Formula, Space group, Case, Theory, Remark, Result, experiment
(100) HgZn2Si3As6 surface, "Fdd2, orthorhombic", -, r2SCAN meta-GGA, -, IP 5.36 eV, -
LiCuAl2S4, "I-4, tetragonal", -, DD-RSH-CAM with spin-orbit coupling, -, computed energy band gap 4.60 eV, -
ordered LiIn0.5Ga0.5TeSe, "C2, monoclinic", -, r2SCAN+rVV10, -, mass density 4.61 g/cc; E_hull (compound itself excluded from the hull) 24 meV per atom; cohesion energy 3.29 eV per atom, -
NaY2Al3Hf2O12, "I41/acd, tetragonal", -, "an estimate of Ce³⁺'s light (PBEsol ΔSCF and a learned potential's force constants, scaled to measurement)", -, predicted energy of the 5d–4f luminescence of Ce³⁺ 2.89 eV, -
In7AlAs8, P213, -, r2SCAN+rVV10, -, magnetization M 0.00 μ_B/atom, -
LaGdUO6, "P21/m, monoclinic", -, HSE06 hybrid DFT, -, computed Eg^dir 3.36 eV, -
Mg2RuSi2, C2/m, (001) surface, r2SCAN meta-GGA, -, E_surf 1.20 J/m2, -
CdAs4, "P21/c, monoclinic", -, r2SCAN meta-GGA, -, magnetization M 0.00 μ_B/atom, -
Ru2PS3, "P21, monoclinic", -, DFT (PBEsol), -, shear modulus μ 64 GPa; elastic modulus (E) 174 GPa, -
Ta2OsAl3, "P63/mmc, hexagonal", -, r2SCAN meta-GGA, -, volume 15.3 Å³ per atom, -
ScGaS3, "Cmc21, orthorhombic", -, r2SCAN+rVV10, -, compression modulus 40 GPa, -
(10-2) Ag5CuV2O8 surface, "P1, triclinic", -, r2SCAN meta-GGA, may be polar, E_surf 0.51 J/m2, -
BaAl2O(BO3)2, R32, -, r2SCAN meta-GGA, -, volume 14.9 Å³ per atom, -
CaTiTeO6, Pna21, -, r2SCAN meta-GGA, -, mass density 4.87 g/cc; E_hull (compound itself excluded from the hull) -30 meV per atom; cohesion energy 5.35 eV per atom, -
Mg3Zn12AlOF31, P1, -, "derived from HSE06, and from the study of self-trapping (r2SCAN+rVV10, with the carrier's self-interaction removed)", -, computed band gap minus the self-trapped hole level depth 1.65 eV, -
MoO3, "P63, hexagonal", -, r2SCAN+U, -, volume 15.0 Å³ per atom, MoO3 (Pnma): volume = 12.69 Å³/atom (diffraction)
RbTiVS4, "Cm, monoclinic", -, r2SCAN meta-GGA, -, computed energy band gap 0.36 eV, -
ZnGa6SnAs8, F-43m, -, r2SCAN+rVV10, -, formation enthalpy -0.38 eV per atom, -
Sr3(BO3)2, "R-3c, rhombohedral", -, r2SCAN+rVV10, -, volume 13.2 Å³ per atom, volume = 13.48 Å³/atom (diffraction)
TaV3C, Pnma, -, r2SCAN meta-GGA, -, volume 12.1 Å³ per atom, -
(314) V3Re4Al surface, "I4/mmm, tetragonal", -, r2SCAN meta-GGA, -, E_surf 3.40 J/m2, -
(0001) Ti3C2Bi surface, "P63/mmc, hexagonal", -, r2SCAN meta-GGA, -, E_surf 0.49 J/m2, -
(10-11) LuScSb2 surface, "P-3m1, trigonal", -, r2SCAN+rVV10, -, workfunction 3.43 eV, -
Cd2SbN3, "Cmc21, orthorhombic", -, "the study of doping limits (r2SCAN+rVV10, against HSE06's band edges)", -, p-type dopability limit above the valence band edge 1.37 eV; CBM energy minus n-type Fermi-level pinning energy -1.94 eV, -
HP-(VO)2P2O7, -, -, r2SCAN meta-GGA, -, compression modulus 72 GPa, -
PbLu15Bi15PdO48, R3, -, r2SCANh, with spin-orbit coupling, E_hull (compound itself excluded from the hull) 62 meV per atom, -
(001) CaV2O6 surface, "I4/mmm, tetragonal", -, r2SCAN+rVV10, -, VBM depth below vacuum (semi-local functional) 8.19 eV; electron affinity χ from a semilocal functional 7.32 eV, -
KNaSbAsF10, "P1, triclinic", -, r2SCAN+rVV10, -, compression modulus 15 GPa, -
(112) Hf2TiAl surface, "I4/mmm, tetragonal", -, r2SCAN meta-GGA, -, workfunction 4.27 eV, -
MoSi2, "Fddd, orthorhombic", -, r2SCAN meta-GGA, -, mass density 6.33 g/cc; E_hull (compound itself excluded from the hull) 87 meV per atom; cohesion energy 5.36 eV per atom; DOS(EF) 0.11 per eV per atom, MoSi2 (I4/mmm): density = 6.31 g/cm³ (given as specific gravity)
Mg13In4Al12, "I-43m, cubic", -, r2SCAN meta-GGA, -, shear modulus μ 18 GPa; elastic modulus (E) 48 GPa, -
Ni2CoO6, "Pnnm, orthorhombic", -, r2SCAN meta-GGA, -, volume 8.5 Å³ per atom, -